[HSE06+D3] SrSnO2 (space group Pmmn): calculated bandgap energy = 1.78 eV
[BEEF-vdW, on RPBE's structures] gamma′-Cu3Al (001) surface: adsorption energy ΔE_S calculated with the BEEF-vdW functional = -1.21 eV
[HSE06] CdInPSe (space group R3m): calculated bandgap energy = 1.31 eV
[r²SCAN] CdBeS2 (010) surface (space group Pna2_1): VBM depth below vacuum = 6.53 eV
[r2SCAN+rVV10] ScPtSn (space group P-62c): volume per atom = 19.2 Å^3/atom [observed: volume = 19.13 Å³/atom (diffraction)]
[DD-r2SCANH with spin-orbit coupling] ordered Mg0.5Zn0.5O (space group P3m1): DD-r2SCANH minimum direct gap minus fundamental gap = 0.00 eV
[r2SCAN+rVV10] Y2Hf2N3 (0001) surface (space group R-3m): surface energy per unit area = 1.97 J/m2
[r²SCAN] ZnTi4N3 (space group P6_3/mmc), vanadium dissolved at low concentration: dilute heat of solution of V = -0.16 eV, dissolution energy of vanadium at saturation = 0.18 eV, V-induced volume change per dopant atom = -3.2 Å^3